First-principles data

CsRu(CN)3 (R3m) by r2SCAN+rVV10 → dS/dΩ of the strongest Raman line within 1800–2800 cm⁻¹ 2727.6 10⁻⁹ per cm and steradian
FeAsS (P21/c) by r2SCAN+rVV10 → bulk modulus B_0 157 GPa; vs measured: bulk modulus = 123 GPa (powder, synchrotron X-ray diffraction in a diamond anvil cell to 28.2 GPa)
gamma-germanium telluride(100) (Pnma) by r2SCAN+rVV10 → surface energy 0.3 J m-2
La6Cu7ScO14 (R-3) by r²SCAN → r2SCAN full-QHA average linear CTE at room temperature 2.8 ×10⁻⁶ K⁻¹, percentage of the positive CTE contribution offset by negative-Grüneisen modes at room temperature (r2SCAN) 55 %
La2BiTe (R-3m) by r2SCAN+rVV10 → volume 35 Å3/atom
CrGe5Te6Se (R3m) by r²SCAN → volume 27 Å3/atom
YTc2Ge2 (I4/mmm) by r²SCAN → computed band gap 0.0 eV
TlPF6 (R-3), start: r²SCAN by GW (G₀W₀@r2SCAN) → computed band gap 10.1 eV